DFT results

We ran r2SCAN meta-GGA on a (100) slab of Sc$_{2}$S$_{2}$Se (#119) (film 5.7 angstroms in thickness) and found that its calculated VBM–CBM gap is 0.41 eV.
When a (100) slab of BaSi (#63) (film 5.0 angstroms in thickness) is calculated with r2SCAN+D3(BJ), the calculated VBM–CBM gap is 0.00 eV.
We ran r2SCAN meta-GGA on Hf2Ga (I4/mcm) and found that its calculated VBM–CBM gap is 0.00 eV. When it is measured, the band gap is 0 eV (C16 (Al2Cu type), a metal, no gap).
When a 2D slab of Bi$_{3}$SbTe$_{6}$ is calculated with DFT (PBE), the calculated VBM–CBM gap is 0.85 eV.
We ran DFT (PBE) on a 2D slab of MoOS (#129) (1-layer) and found that its calculated VBM–CBM gap is 0.00 eV.
When the (11-20) surface of YScAlN3 (P3m1) (4.8 Å film) is calculated with HSE06 hybrid DFT, the calculated VBM–CBM gap is 1.46 eV.
When a (110) slab of chalcopyrite GaCuSe$_{2}$ (#122) (film 5.9 angstroms in thickness) is calculated with DFT (PBEsol), the calculated VBM–CBM gap is 0.59 eV. In experiments on bulk GaCuSe2 (chalcopyrite, I-42d), the band gap is 1.63 eV (298 K, one of two listed values).
We ran HSE06 hybrid DFT on β-BiI (C2/m) and found that its calculated VBM–CBM gap is 1.22 eV. In experiments on BiI (C2/m), the band gap is 0.14 eV (ARPES on cleaved).